Computed values

With revPBE, we obtain for vacancy-ordered double perovskite Rb$_2$TeBr$_6$ [Fm-3m, No. 225] a formation energy of -1.05 eV/atom.

With r²SCAN, corrected for spin-orbit coupling, we obtain for eulytite-type Bi$_4$Ge$_3$O$_{12}$ a formation energy of -1.50 eV/atom.

Calculations on SnF$_4$ [I4/mmm, No. 139] with PBE yield a lattice constant a of 4.161 Å and a lattice constant c of 8.859 Å. When it is measured, a = 4.048, c = 7.93 Å (SnF4 type).

With optB88-vdW, we obtain for Sr$_2$SnSe$_5$ [P2$_1$2$_1$2, No. 18] a lattice constant a of 12.205 Å, a lattice constant b of 16.654 Å and a lattice constant c of 8.639 Å. As measured, it has a = 12.057, b = 16.583, c = 8.639 Å (293 K, diffraction, on the paper's own axes).

Calculations on CuN3 [I41/a] with optB86b-vdW yield a volume of 12.2 Å³/atom.

Calculations on hcp Er with PBEsol yield a volume of 29.2 Å³/atom. Measurements on it find a volume of 30.64 Å³/atom (diffraction).

Calculations on γ′-Ni$_3$Al with r²SCAN+D4 yield a longitudinal speed of sound of 6.69 km/s, a transverse speed of sound of 3.67 km/s and a Debye temperature of 539 K. Experimentally, it has a Debye temperature of 360 K (X-ray diffraction).

Calculations on CsCl-type TmAu [Pm-3m] with r2SCAN yield a volume of 21.8 Å³/atom. Experimentally, it has a volume of 21.80 Å³/atom (diffraction).

With optB86b-vdW, we obtain for tetragonal GdC$_2$ (remark: in its own antiferromagnetic order) a magnetic moment of 0.00 μB/atom.

With r²SCAN0, we obtain for Sr2Nb2O7 [Cmc21] a volume of 13.7 Å³/atom. In experiments on it, the volume is 13.58 Å³/atom (diffraction).

With CAM-B3LYP, we obtain for perovskite SmScO$_3$ (geometry optimized with r2SCAN) (remark: 4f levels left out) a calculated least direct gap of 9.46 eV. Measurements on SmScO3 (Pnma) find an optical gap of 5.55 eV (from extrapolating the direct absorption edge, at an unstated temperature, by spectroscopic ellipsometry, on a film).

Calculations on rock-salt AgF [Fm-3m, No. 225] with LDA yield a TO phonon at Γ of 211 cm⁻¹. In experiments on it, the zone-centre TO phonon is 176 cm⁻¹ (low temperature).

Calculations on hexagonal YAlO3 [P63/mmc] with vdW-DF3-opt2 yield a calculated least direct gap of 3.98 eV.

With HSE06+D3, we obtain for RbAuI$_3$ [C2/m, No. 12] a lattice constant a of 13.096 Å, a lattice constant b of 7.745 Å, a lattice constant c of 8.607 Å and a cell angle β of 118.61 degrees. In the lab, RbAuI3 (C2/m) shows a = 13.447, b = 7.873, c = 8.767 Å (single crystal, 200 K, single-crystal X-ray diffraction, on the paper's own axes).

Calculations on UB2 [P6/mmm] with MS2 yield a spin moment of U of 0.00 μB.

With MS2, we obtain for alpha-quartz GeO2 [P3121] a volume of 13.6 Å³/atom. As measured, GeO2 (P3121) has a volume of 13.54 Å³/atom (298 K, diffraction).

Calculations on zinc-blende CdS [F-43m] with OFR2 yield a bulk modulus of 63 GPa. Measurements on CdS (P63mc) find a bulk modulus of 62 GPa.

With HSEsol, we obtain for MnSiO$_3$ clinopyroxene a lattice constant a of 9.474 Å, a lattice constant b of 9.237 Å, a lattice constant c of 5.321 Å and a cell angle β of 102.46 degrees.

With AM05, we obtain for rock-salt SrO [Fm-3m] an elastic constant C33 of 173 GPa, an elastic constant C44 of 55.0 GPa and an elastic constant C66 of 55.0 GPa. In experiments on it, the C44 is 56 GPa (single crystal, single-crystal ultrasonics).

Calculations on kyawthuite (BiSbO$_4$) with vdW-DF3-opt2 (remark: without LO-TO splitting) yield a highest zone-center phonon of 716 cm-1. Measurements on it find a highest zone-centre phonon of 783 cm⁻¹ (powder, Raman).

With HSE06, we obtain for AgInTe$_2$ [I-42d, No. 122] a calculated least direct gap of 0.99 eV. Measurements on it find a smallest direct gap of 1.12 eV (300 K, absorption).

With r²SCAN-L, we obtain for Ag$_7$PbP$_3$S$_{12}$ [P2$_1$/c, No. 14] a calculated band gap of 1.87 eV. As measured, Ag7PbP3S12 (monoclinic) has a band gap of 2.09 eV.

With PBE+U, we obtain for eskolaite (Cr$_2$O$_3$) (remark: the highest polar mode's) a TO phonon at Γ of 579 cm⁻¹.

Calculations on cubic CaTiO$_3$ [Pm-3m, No. 221] with revPBE+D3 yield a formation energy of -3.08 eV/atom. As measured, CaTiO3 (Pnma) has a formation enthalpy of -1661 kJ/mol (298 K, Kubaschewski's thermochemical tables).